Crystal, Symmetry, System, Theory, Remark, Result, expt.
Zn2Cd2S2SeTe, Ama2, -, PET-OMat-S (machine-learned potential), -, v_t (polycrystal) 2.034 km/s; θ_D^el 228.1 K, -
cobalt monogermanide (CoGe), P63/mmc, started as P63/mmc, PBEsol+DMFT, -, theoretical band-gap energy 0.0 eV, "CoGe (P213): band gap 0 eV (metallic, no gap)"
Cd3S2Te4Zn3, Pm, -, r2SCAN, -, E_form -0.6 eV atom⁻¹, -
LiO8Ta3, P21/c, -, r2SCAN, doubtful: two programs disagree under PBEsol, harmonic average of the effective mass of holes over crystal directions 2.192 m_e, -
Zr3NbFe2, P4/mmm, on the lattice of Ti3NbFe2, r2SCAN, -, electronic DOS in a window of about ±0.2 eV centered on the Fermi energy 0.525 states/eV per atom; Hill shear modulus 76.44 GPa; Hill-averaged Young's modulus 210.3 GPa; single-crystal elastic constant C11 445.0 GPa; single-crystal elastic constant C12 202.6 GPa; single-crystal elastic constant C13 239.2 GPa, -
KS2Sc, C2, -, r2SCAN, -, E_form -1.8 eV atom⁻¹, -
Pd9AlSn2, P4/mmm, -, MACE-MPA-0 (machine-learned potential), -, wavenumber of the lowest-lying optical phonon at the Brillouin zone centre (negative if imaginary) 63.92 1/cm, -
Al2CuPS2, I-4m2, -, HSE06, -, average volume per atom 19 Å³/atom, -
Al4As3Ga4P5, Pmm2, at 8 GPa, HSE06, -, absorption edge at α = 10 μm⁻¹ 3.677 eV; reflectance R at λ = 589 nm 26.36 %; n(589 nm) 3.111; extinction coefficient at 589 nm 0.002; n(193 nm) 2.134, -
Ge3PbTe4, R3m, at 3 GPa, HSE06, -, unit-cell parameter a 8.453 angstrom; c 10.86 angstrom; mass per unit volume 6.936 g/cm3; nearest-neighbor distance averaged over all atoms 2.838 angstrom; minimum distance from Pb to its nearest neighbors 2.988 angstrom; d_max from Pb to its first coordination shell 3.099 angstrom, -
Sb2Sc2Se3Te3, Pm, -, r2SCAN+D3(BJ), -, minimum distance from Te to its nearest neighbors 2.705 angstrom; d_max from Te to its first coordination shell 3.067 angstrom, -
S3Se7Sn3V2, P3m1, -, MACE-MPA-0 (machine-learned potential), doubtful: it includes the strain energy of another functional's geometry, E_form -0.4 eV atom⁻¹, -